compound & space group & case & functional & remark & result & measured \\
\hline
ordered Ge0.5Si2.5N4 & Pm, no. 6 & (001) biaxial strain, ε = -2.4% & GFN1-xTB (tight binding) & - & strain-induced change in total energy 13.74 meV atom⁻¹; mean in-plane stress σ∥ (positive = tensile) -8.069 GPa & - \\
manganese(II) selenide & I-4m2, no. 119 & constrained to the MnS lattice & SCAN & - & calculated Eg 1.48 eV & unstrained MnSe (NaCl type, Fm-3m): band gap 2.5 eV \\
RuIr2Ni & P3m1 & - & MACE-MPA-0 (machine-learned potential) & - & V/N 13.6 Å³/atom & - \\
silicon dioxide & Pna2_1, no. 33 & - & PBEsol & without LO-TO splitting & highest optical phonon frequency at Γ 1175 cm-1 & SiO2 (rutile (stishovite), P42/mnm): highest zone-centre phonon 967 cm⁻¹ (Raman scattering) \\
O6Pb2TaZr & Fm-3m, no. 225 & - & LDA & - & DOS at EF 0.418 states/eV per atom & - \\
ReS4W & Pm, no. 6 & - & PBE+D3(BJ) & - & E_form -0.71 eV/atom & - \\
zinc-blende cadmium telluride & - & (001) in-plane biaxial strain of -3%, no out-of-plane cell relaxation & SevenNet-0 (machine-learned potential) & - & strain-induced change in total energy 15.90 meV atom⁻¹; mean in-plane stress σ∥ (positive = tensile) -2.481 GPa & - \\
ordered PbZr0.5Ti0.5O3 & P4mm, no. 99 & - & PBEsol & - & V/N 13.5 Å³/atom & - \\
silver metaphosphate & Fd-3m, no. 227 & - & HSE06 & - & calculated direct gap Eg,dir 2.195 eV & - \\
Mo3Sn & P6_3/mmc, no. 194 & - & PBE & - & density of electronic states g(E) within roughly 0.2 eV on either side of the Fermi level 0.634 states/eV per atom & - \\
NbZrV2Si4 & Pmm2 & at 8 GPa & PBEsol & - & density of electronic states g(E) within roughly 0.2 eV on either side of the Fermi level 0.681 states/eV per atom & - \\
β-gallium(II) selenide & - & (0001) biaxial strain, ε = -2.25% & PBE+D3(BJ) & - & lowest zone-center optical phonon frequency (negative if imaginary) 18.89 cm-1 & - \\
BiCuO4Sm & I4mm, no. 107 & ε_[100] = +0.8%, uniaxial & PET-OMat-S (machine-learned potential) & - & V/N 14.0 Å³/atom & - \\
AuHg3 & Pm-3m, no. 221 & - & PBE & doubtful & ⟨vF⟩ 9.699 10⁵ m/s & - \\
ordered Ge0.25Si0.75 & C2/m, no. 12 & - & Tersoff (force field) & - & V/N 20.6 Å³/atom & - \\
Ba2I2O & Ibam, no. 72 & (001) biaxial strain, ε = -2.25% & PBE & - & longest center-to-vertex distance in the Ba coordination polyhedron 2.539 Å; out-of-plane strain ε⊥ for the (001) orientation 1.222 % & - \\
delta-titanium dihydride & Fm-3m, no. 225 & - & r²SCAN & - & ⟨vF⟩ 1.989 10⁵ m/s & - \\
As2Ga3P & P3m1, no. 156 & ordered P3m1 structure with 17% unlike-atom pairs & HSE06@PBE & - & calculated direct gap Eg,dir 1.244 eV & - \\
strontium stannate & Imma, no. 74 & (001) biaxial strain, ε = -1.5% & PET-OMat-S (machine-learned potential) & without LO-TO splitting & highest optical phonon frequency at Γ 719 cm-1 & - \\
rock-salt zirconium mononitride & Fm-3m, no. 225 & - & PBE & - & density of electronic states g(E) within roughly 0.2 eV on either side of the Fermi level 0.332 states/eV per atom; ⟨vF⟩ 10.20 10⁵ m/s & - \\
Au4CuAgSn6 & P3m1 & - & PBEsol & - & V/N 21.8 Å³/atom & - \\
C3Si5 & R3m, no. 160 & - & PBE & - & density of electronic states g(E) within roughly 0.2 eV on either side of the Fermi level 0.171 states/eV per atom & - \\
HfNbSi4Ti2 & Pmmm, no. 47 & (001) biaxial strain, ε = +2.4% & LDA & - & calculated Eg 0.00 eV & - \\
zinc-blende aluminum antimonide & - & (110) in-plane biaxial strain of +3%, no out-of-plane cell relaxation & PBE & - & ⟨dNN⟩ 2.735 Å; minimum first-shell distance around Al 2.735 Å; longest center-to-vertex distance in the Al coordination polyhedron 2.763 Å & - \\
beta-tin Si & I41/amd & +2.4% uniaxial strain along [110], other dimensions held & r²SCAN & without LO-TO splitting & highest optical phonon frequency at Γ 302 cm-1 & unstrained Si (diamond, Fd-3m): highest zone-centre phonon 519.5 cm⁻¹ (Raman) \\
ZrTiN2 & P-6m2 & - & r²SCAN & - & E_form -1.84 eV/atom & - \\
Ni3Sb2Sn2 & Cm, no. 8 & (001) biaxial strain, ε = +2% & SevenNet-0 (machine-learned potential) & - & V/N 18.7 Å³/atom & - \\
CsNaSe & F-43m, no. 216 & - & SCAN & doubtful & directional harmonic mean hole mass ⟨1/mh*⟩⁻¹ 2.360 mₑ & - \\
rock-salt indium(III) arsenide & Fm-3m, no. 225 & (111) biaxial strain, ε = +1.6% & LDA & - & lowest zone-center optical phonon frequency (negative if imaginary) 118.8 cm-1 & - \\
Co3Ag3Sn2 & Pmm2 & -1% biaxial strain in the (100) plane & PBE & - & longest center-to-vertex distance in the Sn coordination polyhedron 3.050 Å; out-of-plane strain ε⊥ for the (100) orientation 0.976 % & - \\
Nb2PdS3Se3 & Cm, no. 8 & [010] axis strained by +1.6%, remaining dimensions unchanged & PBE+D3(BJ) & - & ⟨dNN⟩ 2.462 Å; minimum first-shell distance around Se 2.451 Å; longest center-to-vertex distance in the Se coordination polyhedron 2.734 Å & - \\
CSe6Sn2 & C222, no. 21 & - & SevenNet-l3i5 (machine-learned potential) & doubtful: it relaxed to a cell whose proportions differ from the given one's by over 8%; without LO-TO splitting & highest optical phonon frequency at Γ 629 cm-1 & - \\